Ga4TeSeS2 (space group Pm), sheet, 2 layers; HISS (remark: doubtful); electron affinity χ 3.47 eV
VOF3 (space group P21/c), two-dimensional crystal, 2 layers; HISS; electron affinity χ 5.75 eV
(010) Sr2HfTe4 surface (space group Pbam), 19.7 Å film; DFT (LDA); computed minimum direct band gap 0.594 eV
Sr3MgP (space group Pm-3m), Sb substituting for P, 1 in 8; PET-OMat-S (machine-learned potential); substitution energy 1.19 eV
In2GaAl5N8 (space group Cm), neutral nitrogen vacancy (site 6 of 8), 32-atom cell; DFT-r2SCAN; computed largest spacing between adjacent energy levels near the Fermi level 1.754 eV; computed highest occupied to lowest unoccupied eigenvalue gap 0.036 eV
Y2Mo2O7 (space group Fd-3m), Bi substituting for Mo, 1 in 8; DFT-HSE06; total spin moment per cell 13 μB; largest atomic spin magnetic moment 1.649 μB
Ca2Zn7Al (space group P-4m2), Sc substituting for Ca, 1 in 8; r2SCAN+SOC (remark: doubtful: it includes the strain energy of another functional's geometry); substitution energy 0.10 eV
Mg2Si (space group Fm-3m), neutral Si vacancy, 48-atom cell; WC; computed largest spacing between adjacent energy levels near the Fermi level 0.381 eV; computed highest occupied to lowest unoccupied eigenvalue gap 0.000 eV [measured: undoped Mg2Si (Fm-3m): band gap 0.78 eV (optical indirect gap)]
SnGeS2Se2 (space group P21/m), two-dimensional crystal, 1 layer; r2SCAN+rVV10; average nearest-neighbour interatomic distance 2.509 Å; out-of-plane distance between the outermost atoms 2.990 Å; lattice constant a 3.622 Å; unit-cell parameter b 6.284 Å
CoNiCu2 (space group P3m1), (11-20) surface, 3.7 Å film; DFT-PBEsol; average nearest-neighbour interatomic distance 2.353 Å; extent of the slab's atomic coordinates along the surface normal 2.427 Å; minimum interatomic distance 2.158 Å
CsAgPbF6 (space group P312), neutral interstitial lithium atom, 27-atom cell, from the pure elements; SevenNet-l3i5 (machine-learned potential); formation energy E_f -3.34 eV
WMo2Se2Te4 (space group P3m1); DFT-HSE06; computed largest spacing between adjacent energy levels near the Fermi level 0.880 eV; computed highest occupied to lowest unoccupied eigenvalue gap 0.880 eV
(110) CoPt2Pd2 surface (space group I4/mmm), 5.7 Å film; DFT-r2SCAN; magnetic moment per atom 0.75 Bohr magnetons per atom
TiMnTe4 (space group P-3m1), Bi substituting for Ti, 1 in 4; DFT-r2SCAN; average DOS within approximately ±0.4 eV of the Fermi level 0.374 states/eV per atom; spin polarisation near the Fermi level 30.48 %; total spin moment per cell 11.68 μB; largest atomic spin magnetic moment 3.730 μB
AlGa (space group Amm2), cadmium at the aluminum position (next to 8 Al and 2 Ga), 1 in 15; DFT-r2SCAN; substitution energy 0.38 eV
Ti5Ge2Bi (space group Fmmm), arsenic at the germanium position, 1 in 8; r2SCAN-L; average DOS within approximately ±0.4 eV of the Fermi level 0.994 states/eV per atom